First-principles data

europium orthoniobate in C2/c by HSE06 -> ΔH$_f$ -3.0 eV atom⁻¹
HgPt$_2$O$_4$ in I4$_1$/a, non-spin-polarized by r2SCAN+D4 -> ΔH$_f$ -0.5 eV atom⁻¹
NH$_4$PCl$_4$ in C2/m by r2SCAN+D4 -> ΔH$_f$ -0.7 eV atom⁻¹
LaAlCO in P4/nmm by r2SCAN+D4 -> ΔH$_f$ -1.6 eV atom⁻¹
Eu$_2$InC in P4/mmm by r²SCAN -> ΔH$_f$ -0.4 eV atom⁻¹
Bi$_3$O$_2$Se$_3$ in I4/mmm by r2SCAN+rVV10 -> ΔH$_f$ -0.8 eV atom⁻¹
Rb$_2$TlCrSe$_3$ in Ama2 by PBE -> ΔH$_f$ -0.7 eV atom⁻¹
bismuthyl iodate in P2$_1$ by HSE06 -> ΔH$_f$ -0.6 eV atom⁻¹
ScRuAl in Cmcm by r²SCAN -> ΔH$_f$ -0.6 eV atom⁻¹
Cu3Si in Fm-3m by r²SCAN -> ΔH$_f$ 0.0 eV atom⁻¹ [experiment: Cu3Si (phase not stated): formation enthalpy = -13.6 kJ/mol]
Li4SiO4 in Cm by r²SCAN -> ΔH$_f$ -2.5 eV atom⁻¹ [experiment: Li4SiO4 (P21/m): formation enthalpy = -543.2 kcal/mol (single crystal, 298 K)]
Li$_4$SiSe$_4$ in I$\bar{4}$2m by r²SCAN -> ΔH$_f$ -1.1 eV atom⁻¹
Li2CuTaTe4 in P222 by r2SCAN+rVV10 -> ΔH$_f$ -0.6 eV atom⁻¹
iron monoxide in I$\bar{4}$m2 by r2SCAN+rVV10 -> ΔH$_f$ -1.2 eV atom⁻¹ [experiment: FeO (wuestite, Fm-3m): formation enthalpy = -272.04 kJ/mol (298.15 K)]
Ta$_3$W$_2$Si$_3$C in P6$_3$/mcm by PBE -> ΔH$_f$ -0.4 eV atom⁻¹
ferrous molybdate in I4$_1$md by r2SCAN+U -> ΔH$_f$ -1.8 eV atom⁻¹ [experiment: FeMoO4 (phase not stated): formation enthalpy = -1075 kJ/mol, or -1.8569 eV/atom (298 K)]
Cs$_2$BeCo$_2$Te$_4$ in P4$_2$/nnm by r2SCAN+rVV10 -> ΔH$_f$ -0.6 eV atom⁻¹
CaVMoO6 in Cm by r²SCAN -> ΔH$_f$ -2.6 eV atom⁻¹
lithium aluminium oxide in P6$_3$/mmc by r²SCAN -> ΔH$_f$ -2.9 eV atom⁻¹ [experiment: LiAlO2 (P41212): formation enthalpy = -1190 kJ/mol (298 K, Kubaschewski's thermochemical tables)]
Li2MgTiO4 in Aem2 by r²SCAN -> ΔH$_f$ -2.9 eV atom⁻¹
Co$_2$InSe$_3$ in I$\bar{4}$m2 by r²SCAN -> ΔH$_f$ -0.4 eV atom⁻¹
Pb$_3$F$_{10}$ in C2/m by r2SCAN+rVV10 -> ΔH$_f$ -2.2 eV atom⁻¹
MnN in P63mc by r²SCAN -> ΔH$_f$ -0.4 eV atom⁻¹
Ba$_2$SiTe$_4$ in P2$_1$/m by r²SCAN -> ΔH$_f$ -1.3 eV atom⁻¹
LaMnC in P42/nnm by r²SCAN -> ΔH$_f$ -0.2 eV atom⁻¹
beryllium tetraboride in Pnma by PBE -> ΔH$_f$ 0.1 eV atom⁻¹ [experiment: BeB4 (phase not stated): formation enthalpy = -20.8 kcal/mol, or -0.18 eV/atom (298 K)]
WBe$_4$C$_3$ in P6$_3$/mmc by r2SCAN+rVV10 -> ΔH$_f$ -0.3 eV atom⁻¹
Lu$_3$O$_4$Cl in Cm by r²SCAN -> ΔH$_f$ -3.6 eV atom⁻¹
NaFeRhO$_4$ in Pc by r2SCAN+U -> ΔH$_f$ -1.4 eV atom⁻¹
W$_2$CoNiSi$_2$ in Cmcm by r²SCAN -> ΔH$_f$ -0.4 eV atom⁻¹
LiBO2 in P-4m2 by HSE06 -> ΔH$_f$ -2.3 eV atom⁻¹ [experiment: LiBO2 (P21/c): formation enthalpy = -1032.2 kJ/mol, or -2.6745 eV/atom (298.15 K)]
K$_5$AlO$_4$ in Pmmn, non-spin-polarized by r²SCAN -> ΔH$_f$ -1.8 eV atom⁻¹